First-principles data

- ruthenium oxide (RuO₂) [No. 205]: HSEsol volume per atom 9.3 Å3/atom; vs observed: RuO2 (P42/mnm): volume = 10.46 Å³/atom (diffraction)
- tin tetrafluoride (SnF₄) [No. 139]: r2SCAN+rVV10, corrected for spin-orbit coupling ΔH_f -2.67 eV atom⁻¹; vs observed: formation enthalpy = -2.428 eV/atom
- hcp thallium metal: OFR2 G_iso 6.18 GPa, polycrystalline Young's modulus E 17.5 GPa, isotropic Poisson ratio ν 0.417, C11 40.0 GPa, C12 33.0 GPa, C13 29.0 GPa; vs observed: shear modulus = 2.8 GPa (hexagonal), Young's modulus = 8 GPa (298 K), Poisson's ratio = 0.428 (single crystal, Hill average of measured single-crystal constants), C11 = 41.9 GPa (hexagonal, single crystal, 298 K), C12 = 35.4 GPa (single crystal, 300 K), C13 = 29 GPa (single crystal, 300 K, ultrasonic pulse-echo)
- ilmenite-type cobalt metatitanate: PBEsol, harmonic, on the crystal relaxed again in that (remark: without LO-TO splitting) highest optical phonon frequency at Γ 647 cm^-1; vs observed: highest zone-centre phonon = 695 cm⁻¹ (powder, Raman spectroscopy)